Q: What does PBEsol+D3(BJ) give for a 2D slab of BiSbTe3 (in-plane ε_xx = ε_yy = -1%)?
A: The strain energy per atom is 1.612 meV atom⁻¹ and the mean in-plane stress (σ_xx + σ_yy)/2 (negative in compression) is -0.820 N/m.

Task: estimate the SevenNet-l3i5 (machine-learned potential) result for Au3Ca2O8Sb3 (No. 155) (remark: without LO-TO splitting).
Answer: ω_max(Γ) 380 1/cm

Task: estimate the PBEsol result for AlGaP2 (No. 31) (biaxially strained by -1.5% in the (001) plane).
Answer: maximum distance from Al to its first-shell neighbors 2.354 Å and out-of-plane strain ε_⊥ for the (001) orientation 1.424 %

Task: estimate the r2SCAN result for B2 MgY (Pm-3m) (started as CsCl type).
Answer: cell volume per atom 27.8 Å^3/atom
Measurements on MgY (Pm-3m) find a volume of 27.20 Å³/atom (diffraction).

Task: estimate the r2SCAN result for C3NbTa2 (No. 164).
Answer: ΔE_f -0.72 eV per atom

Q: What does PBEsol give for Cd4Mg3SeTe6 (No. 8) (biaxially strained by -1% in the (001) plane)?
A: The cell volume per atom is 32.4 Å^3/atom.

Task: estimate the rev-vdW-DF2 result for WMo3Se8 (Pmm2) (-3.6% biaxial strain in the (010) plane, other dimensions held).
Answer: nearest-neighbor distance averaged over all atoms 2.515 Å, minimum first-shell distance around Mo 2.514 Å and maximum distance from Mo to its first-shell neighbors 2.518 Å

Q: What does WC give for Bi2Mo3Zr3 (No. 155) (biaxially strained by -3% in the (0001) plane) (remark: doubtful)?
A: The density of states N(E) averaged over approximately E_F ± 0.2 eV is 0.579 states/eV per atom.

Task: estimate the PBEsol result for SnSiO3 (R32).
Answer: volumetric mass density 5.767 g/cc, nearest-neighbor distance averaged over all atoms 1.917 Å, length of lattice vector a 5.390 Å, unit cell dimension c 13.37 Å and mean bond length between the Sn site and its 3 nearest neighbours 2.227 Å

Q: What does SevenNet-l3i5 (machine-learned potential) give for Sn (R-3) (remark: doubtful: this method may have relaxed the cell to another structure than the given one)?
A: The E − E(P63/mmc) is 29.98 meV atom⁻¹.

Q: What does GFN1-xTB (tight binding) give for GeSi (No. 8)?
A: The cell volume per atom is 23.2 Å^3/atom.

Q: What does PBE+U give for C2EuRu2 (No. 70)?
A: The net magnetization is 1.40 μ_B/atom.

Q: What does PBE0 give for TiO2 (titanium(IV) oxide) (No. 154) (biaxially strained by +0.8% in the (0001) plane)?
A: The calculated E_gap is 5.60 eV.
Measurements on unstrained TiO2 (phase not stated) find a band gap of 3.0 eV (298 K).

Q: What does PBE give for LiAgCl2 (P3m1)?
A: The G_VRH is 5.64 GPa, the Hill-averaged Young's modulus is 15.69 GPa, the stiffness matrix element C11 is 28.30 GPa, the stiffness matrix element C12 is 18.97 GPa and the stiffness matrix element C13 is 21.21 GPa.

Task: estimate the LDA result for CuBS2 (I-42d) (+1% biaxial strain in the (001) plane, other dimensions held).
Answer: strain energy per atom 2.569 meV atom⁻¹ and average in-plane stress (σ_xx + σ_yy)/2 (tensile > 0) 2.977 GPa

Task: estimate the PET-OMAD-S (machine-learned potential) result for Al2AsIn2Sb3 (No. 25) (biaxially strained by -0.8% in the (100) plane).
Answer: strain energy per atom 1.193 meV atom⁻¹ and average in-plane stress (σ_xx + σ_yy)/2 (tensile > 0) -0.791 GPa

Task: estimate the PBE+D3(BJ) result for OPtS (No. 160) (constrained to the NiSO lattice) (remark: doubtful).
Answer: ε(0) 18.3

Task: estimate the LDA result for AlB4N4P (No. 160).
Answer: cell volume per atom 7.7 Å^3/atom

Q: What does LDA give for Se5V2 (No. 139)?
A: The density of states N(E) averaged over approximately E_F ± 0.2 eV is 0.788 states/eV per atom.

Q: What does PBE give for CdHfMoO6 (No. 149)?
A: The calculated minimum direct band gap is 2.394 eV.

Q: What does LDA give for GeGa2Se2Te2 (I-4m2)?
A: The density of states N(E) averaged over approximately E_F ± 0.2 eV is 0.410 states/eV per atom.

Q: What does B3LYP give for Cd2GeO6Sn (No. 146)?
A: The calculated E_gap is 2.57 eV.

Task: estimate the PBE result for MnPdGe (P-62m).
Answer: density of states N(E) averaged over approximately E_F ± 0.2 eV 0.308 states/eV per atom, spin polarization around the Fermi energy -35.13 % and highest spin magnetic moment among all atomic sites 3.368 μ_B

Task: estimate the LDA result for vacancy-ordered double perovskite cesium hexachlorotellurate(IV) (uniaxial [110] strain of -0.5%).
Answer: strain energy per atom 0.063 meV atom⁻¹ and longitudinal stress in uniaxial tension (+) or compression (−) -0.143 GPa